r2SCAN+rVV10 run on CHP (R3m, No. 160) finished: energy of formation = 0.09 eV per atom
HSE06 run on Al7TiV7BO28 (P1) (remark: the magnetic order is undecided) finished: largest atomic moment = 1.43 μB, lead of parallel spins over the best other order = 1 meV per magnetic atom
r2SCAN run on vanadium ruthenium germanide (VRu₄Ge₃) (Im3̄m, No. 229) finished: net moment = 0.09 μB per atom
r2SCAN+U run on barium copper scandium oxide (Ba₄Cu₃ScO₉) (Pm3̄n, No. 223) finished: energy of formation = -2.31 eV per atom
r2SCAN run on strontium neodymium osmium silicide (SrNd₂Os₃Si₉) (Cm, No. 8), (021) surface plane finished: surface energy = 1.44 J/m²
r2SCAN+rVV10 run on zirconium sulfide (ZrS₂) (Pnma, No. 62) finished: bulk modulus = 39 GPa [lab value: ZrS2 (P-3m1): bulk modulus 32.7 GPa (powder, synchrotron XRD without pressure medium)]
r2SCAN run on Nd3PmPa4O16 (P-4m2) finished: energy of formation = -3.94 eV per atom
r2SCAN run on cesium molybdenum oxide (Cs₂Mo₃O₁₀) (C2/c, No. 15), neutral missing oxygen atom, O-rich finished: defect formation energy = 3.56 eV
r2SCAN run on La2CrO6 (C2/c) finished: energy of formation = -3.04 eV per atom
HSE06 run on silver zinc aluminum selenide (AgZn₂AlSe₄) (I4̄2m, No. 121) finished: calculated least direct gap = 2.16 eV, calculated band gap with spin-orbit coupling = 2.08 eV, density = 5.04 g/cm³, energy above competing phases = 9 meV/atom
r2SCAN run on tantalum vanadium sulfide (TaV₄S₈) (Cm, No. 8) finished: density = 4.51 g/cm³, energy above competing phases = 53 meV/atom, cohesive energy = 5.05 eV/atom
r2SCAN+rVV10 run on magnesium gallium telluride (MgGa₂Te₄) (Pc, No. 7) finished: calculated band gap = 1.65 eV
r2SCAN run on PbSr₆GeO₂ (Pmc2₁, No. 26) finished: density = 5.22 g/cm³, energy above competing phases = 8 meV/atom, cohesive energy = 3.93 eV/atom
PBE0 run on Ba2Sc2O5 (Ima2) finished: calculated band gap = 5.03 eV
HSE06 run on Tb₁₉As₇Se₁₈ (Cm, No. 8) (remark: 4f levels left out) finished: calculated least direct gap = 1.19 eV, calculated band gap with spin-orbit coupling = 0.66 eV
r2SCAN run on Bi₂LaO₄I (P4/mmm, No. 123) finished: volume = 19.7 Å³ per atom [lab value: volume 19.32 Å³/atom (diffraction)]
r2SCAN run on rubidium tin fluoride (Rb₅SnF₄) (I4̄, No. 82) finished: energy of formation = -2.31 eV per atom
r2SCANh run on AuGa19Sn5O40 (Cm) finished: density = 6.07 g/cm³
r2SCAN+rVV10 run on strontium calcium lead sulfide (Sr₂Ca₃PbS₆) (C2/m, No. 12) finished: energy of formation = -2.17 eV per atom
r2SCAN run on rutile TiO₂ (P4₂/mnm, No. 136), (301) surface plane finished: surface energy = 1.09 J/m² [lab value: TiO2 (rutile, P42/mnm): mean surface energy 2.2 J/m² (surface enthalpy)]
r2SCAN+rVV10 run on MgSnN2 (Pna21) finished: bulk modulus = 135 GPa
r2SCAN run on KNaP2 (P212121) finished: bulk modulus = 26 GPa
r2SCAN run on Ni30OsSi9 (I4/m) finished: density = 8.69 g/cm³, energy above competing phases = 37 meV/atom, cohesive energy = 5.10 eV/atom, states at Fermi level = 0.49 per eV per atom
r2SCAN+rVV10 run on WNbCsO₅F₂ (Pmn2₁, No. 31), (010) surface plane finished: surface energy = 0.36 J/m²
BEEF-vdW, on RPBE's structures run on calcium silver oxide (CaAg₆O₈) (Fm3̄m, No. 225), (111) surface plane, slab: large finished: adsorption energy of OH by BEEF-vdW = 1.06 eV, adsorption energy of OOH by BEEF-vdW = 4.01 eV, adsorption energy of OH less that of OOH by BEEF-vdW = -2.94 eV
HSE06 run on BiBaTlTeO₆ (P4/nmm, No. 129) finished: calculated band gap = 2.66 eV
r2SCAN+rVV10, for its lowest face run on Ba-Zr-Sn compound BaZrSn (P4/nmm, No. 129) finished: surface energy = 0.30 J/m², work function = 2.13 eV
an estimate of Ce³⁺'s light (PBEsol ΔSCF and a learned potential's force constants) run on rubidium gadolinium lutetium oxide (Rb₂GdLuO₄) (P2/m, No. 10) finished: estimated Stokes shift of Ce³⁺ = 0.24 eV, estimated width of each of Ce³⁺'s two emission bands at 300 K = 210 meV
r2SCAN+rVV10 run on rock-salt MgSe finished: calculated band gap = 2.43 eV [lab value: MgSe (zinc blende, F-43m): band gap 4.05 eV (300 K)]
r2SCAN run on strontium thorium oxide (Sr₂ThO₄) (Pbam, No. 55) finished: volume = 17.1 Å³ per atom
r2SCAN run on Ti18O17N13 (Amm2) finished: bulk modulus = 200 GPa
r2SCAN run on Ti5Ta2Si2N10 (R-3m), (0001) surface finished: work function = 5.28 eV